First-principles data

Calculations on Ge with PBE yield a mean atomic volume of 23.9 A^3/atom. In the lab, it shows a volume of 22.63 Å³/atom (diffraction).
With r2SCAN, we obtain for InEuGeH (P3m1) a mean atomic volume of 20.8 A^3/atom.
Calculations on MgB2C2 (Pnnm) with PBEsol yield a mean atomic volume of 9.2 A^3/atom.
Calculations on KN$_{3}$ (R$\bar{3}$m) with r²SCAN+rVV10 yield a mean atomic volume of 16.0 A^3/atom. Measurements on KN3 (I4/mcm) find a volume of 16.62 Å³/atom (diffraction).
Calculations on Ir$_{2}$HfLiH$_{6}$ (Fm$\bar{3}$m) with r2SCAN yield a mean atomic volume of 8.7 A^3/atom.
With r2SCAN, we obtain for AgNdCl$_{4}$ (I4$_{1}$/a) a mean atomic volume of 25.9 A^3/atom.
With r2SCAN, we obtain for PtLi$_{2}$H$_{2}$ (I4/mmm) a mean atomic volume of 9.9 A^3/atom.
Calculations on A15 V3Si (Pm-3n) with PBE yield a mean atomic volume of 13.0 A^3/atom. In the lab, it shows a volume of 13.30 Å³/atom (diffraction).
Calculations on Au$_{2}$CuPtCr$_{4}$ (P4/mmm) with PBE yield a mean atomic volume of 14.8 A^3/atom.
Calculations on BeLiPO$_{4}$ (R3) with HSE06 yield a mean atomic volume of 9.7 A^3/atom.
With r2SCAN, we obtain for Cu$_{2}$SrO$_{2}$ (I4/mmm) a mean atomic volume of 25.1 A^3/atom.
With r2SCAN, we obtain for FeAl2CrO6 (R3) a mean atomic volume of 9.2 A^3/atom.
Calculations on BaZr(BO3)2 (R-3) with PBE yield a mean atomic volume of 13.5 A^3/atom. In experiments on BaZr(BO3)2 (R3c), the volume is 13.07 Å³/atom (diffraction).
Calculations on Ruddlesden–Popper V$_{2}$Sr$_{3}$O$_{7}$ with PBE yield a mean atomic volume of 12.6 A^3/atom.
Calculations on Sn$_{2}$Li$_{5}$ (R$\bar{3}$m) with PBE yield a mean atomic volume of 18.1 A^3/atom. Measurements on it find a volume of 18.37 Å³/atom (diffraction).
With rev-vdW-DF2, we obtain for Te$_{8}$IBr (P1) a mean atomic volume of 34.3 A^3/atom.